Calculated properties

compound; space group; case; theory; remark; result; measured
Sr2TeBr2; #166; +1.5% uniaxial strain parallel to [0001]; mBEEF; -; theoretical bandgap 3.56 eV; -
Ba2SrIn2AsP3; #8; -; r²SCAN; -; theoretical bandgap 0.58 eV; -
In2GaBP4; #25; -; GGA-PBEsol; -; theoretical lowest direct bandgap 0.647 eV; -
CsKZrF6; #149; -; PET-MAD-S 1.6 (machine-learned potential); -; cell volume per atom 23.1 Å^3/atom; -
Li2PtO3; C2/m; at 15 GPa; r²SCAN; without LO-TO splitting; highest-frequency Γ mode without LO–TO splitting 656 1/cm; -
GaAl3N4; P-43m; -0.75% biaxial strain in the (001) plane; GW (G₀W₀@r2SCAN); -; theoretical lowest direct bandgap 5.009 eV; Al0.75Ga0.25N (alloy, wurtzite, P63mc): band gap = 5.25 eV (film, 300 K, deep-UV photoluminescence)
K3Ag2AuF6; #12; -; r2SCAN+D3(BJ)-ATM; doubtful; hole effective mass (harmonic mean over directions) 7.494 mₑ; -
MnBeZn2O4; #121; -1.6% uniaxial strain parallel to [110]; HSE06; -; lowest Γ-point phonon frequency excluding acoustic modes (imaginary reported as negative) 151.6 1/cm; -
Ga6P2AsSb3; #156; -; r²SCAN; -; cell volume per atom 24.9 Å^3/atom; -
PtGe; P4/nmm; -; optB88-vdW; -; theoretical bandgap 0.00 eV; PtGe (B31, Pnma): band gap = 0 eV (a metal, no gap)
Cd2PdPtH8; C2/m; -; r²SCAN; -; average nearest-neighbor distance at the 12-coordinate Cd site 2.546 Å; -
SbVO4; #141; -; LDA; -; cell volume per atom 13.4 Å^3/atom; -
ordered ZnS0.4Te0.6; #44; -; r²SCAN; -; cell volume per atom 24.7 Å^3/atom; -
Si4C3Ge; #121; -; vdW-DF-cx; doubtful: the gap is so narrow that the bands may be crossed or inverted; theoretical lowest direct bandgap 0.125 eV; -
HfTi2Ru; P4/mmm; -; WC; -; "density of states within about 0.2 eV of the Fermi energy 1.107 states/eV per atom; ⟨v_F⟩ 2.978 10⁵ m/s"; -
Mo2TiSe6; #12; lattice fixed to that of Zr2TiSe6; rev-vdW-DF2; -; density of states within about 0.2 eV of the Fermi energy 0.492 states/eV per atom; -